Lattice constant a: theory against experiment

hexagonal Ni2Si: calculated: DFT-PBEsol 3.87 Å; DFT (LDA) 3.841 Å; DFT-PBE 3.913 Å; DFT (r2SCAN) 3.872 Å | lab: 3.797 Å (NiAs type); 3.805 Å (Ni2In type, high-temperature θ form); 3.836 Å (diffraction)
Li6FeCl8 (Fm-3m): calculated: DFT-PBE 10.31 Å; DFT (r2SCAN) 10.2 Å | lab: 10.311 Å (neutron powder diffraction); 10.293 Å (powder, X-ray diffraction)
NbMnSi (P-62m): calculated: DFT-PBEsol 6.366 Å; DFT-PBE 6.421 Å | lab: 6.416 Å (diffraction)
ErTi2Ga4 (I4/mmm): calculated: DFT-PBEsol 6.677 Å | lab: 6.706 Å (YbMo2Al4 type, powder diffraction)